InI (indium iodide) in Cmcm, no. 63 | B3LYP (remark: it relaxed far from the starting structure) | calculated bandgap energy: 3.4 eV
RbTbSe2 (rubidium terbium selenide) in R-3m, no. 166 | PBE0 (remark: 4f levels left out) | calculated bandgap energy: 3.4 eV
TlGaTe2 in I4/mcm | hybrid DFT (HSE06) | calculated bandgap energy: 1.0 eV [experiment: band gap = 0.84 eV (thermal gap from electrical transport)]
CsVO3 (cesium vanadium oxide) in Pbcm, no. 57 | r2SCAN0 | calculated bandgap energy: 5.9 eV [experiment: optical gap = 3.37 eV (powder, indirect transition, Tauc plot)]
Ba3Sr2Ti5O15 (barium strontium titanium oxide) in C2/m, no. 12, at the r²SCAN equilibrium geometry | r2SCAN0 | calculated bandgap energy: 4.3 eV [experiment: Ba0.6Sr0.4TiO3 (alloy, Pm-3m): optical gap = 3.1 eV (ceramic, UV-vis absorption)]
hexagonal InGaO3 in P63/mmc | r2SCANh | calculated bandgap energy: 3.2 eV [experiment: InGaO3 (β-Ga2O3 type, C2/m): band gap = 3.3 eV (approximate)]
thenardite-type Cd2SiO4 | B3LYP | calculated bandgap energy: 3.4 eV
Pb3BiV3O12 (lead bismuth vanadium oxide) in Cc, no. 9 | r2SCAN+rVV10 | calculated bandgap energy: 2.8 eV